Compound	Symmetry	System	Theory	Remark	Computed band gap E$_{g}$ [eV]	expt.
copper sulfide CuS	P4$_{2}$/mmc	uniaxial strain ε = +1% along [110]	GGA-PBEsol	-	0.00	-
calcium gallium selenide CaGa$_{2}$Se$_{4}$	I$\bar{4}$	-	GGA-PBE	-	2.22	-
palladium platinum cobalt oxide PdPtCo$_{2}$O$_{4}$	C2/m	-1.5% isotropic strain within the (100) plane	GGA-PBEsol	-	0.00	-
wurtzite ZnO	P63mc	-	GLLB-SC	-	2.32	band gap 3.2 eV (300 K)
ordered PbS$_{0.25}$Se$_{0.625}$Te$_{0.125}$	Pm	-	HSE06@PBE	-	0.56	-
Sb$_{2}$SeTe$_{2}$	-	two-dimensional (2D) nanosheet	HSE06@PBE	-	0.96	-
WMo2ReS8	Cm	-1.5% uniaxial strain along [010]	GFN1-xTB (tight binding)	doubtful: it relaxed to a cell whose proportions differ from the given one's by over 8%	0.00	-
rutile MgF$_{2}$	-	-0.5% isotropic strain within the (001) plane	GW (G₀W₀@PBE)	-	11.41	unstrained MgF2 (P42/mnm): band gap 12.2 eV
cesium strontium chloride CsSrCl$_{3}$	Cm	-	optB88-vdW	doubtful	5.02	-
Li-Y-Pd-Ag compound LiY$_{3}$Pd$_{2}$Ag$_{2}$	R$\bar{3}$m	-	GGA-PBE	-	0.00	-
TiPO$_{4}$	Cmcm	-	r²SCAN	-	0.00	-
Al$_{2}$NP	P3m1	at 6 gigapascals	GGA-PBEsol	-	0.00	-
cubic perovskite PbSnO$_{3}$	Pm$\bar{3}$m	under 4 GPa pressure, Pm-3m starting geometry	HSE	-	3.46	PbSnO3 (Fd-3m) at ambient pressure: band gap 2.8 eV (powder, UV-vis diffuse reflectance)
Na3LiO2	Pn-3m	-	GGA-PBEsol	-	2.38	-
orthorhombic ZnSiN$_{2}$	-	-	PBE+D3(BJ)+U	-	4.11	-
alpha-Si$_{3}$N$_{4}$	-	-	HSE06@PBE	-	6.10	optical gap 5.6 eV (powder, diffuse reflectance edge)
alpha-NaOH	Cmcm	-	HSE06@PBE	-	4.58	-
zirconium chloride ZrCl$_{4}$	P2/c	uniaxial strain ε = -2% along [100]	HSE06@PBE	-	5.20	-
ZrSi$_{2}$O$_{6}$	C222	-	PBE0@PBE	-	7.49	-
strontium bismuth tantalum oxide Sr$_{2}$BiTaO$_{6}$	R$\bar{3}$	-	PBE0@PBE	-	4.25	-
delafossite CuTaN$_{2}$	-	-2.4% isotropic strain within the (0001) plane	r²SCAN	-	0.59	unstrained CuTaN2 (delafossite, R-3m): band gap 1.5 eV (powder, diffuse reflectance)
BaCO$_{3}$	R3m	-	GW (G₀W₀@PBE)	-	6.58	-
As$_{2}$Se$_{3}$	-	two-dimensional (2D) nanosheet, uniaxial strain of +1.6% parallel to the shortest primitive vector, no Poisson relaxation	HSE06@PBE	-	2.26	-
gallium aluminum oxide GaAlO$_{3}$	Cm	-	HSE06@PBE	-	5.06	GaAlO3 (alloy, R-3c): band gap 6.45 eV (film, XPS energy-loss onset)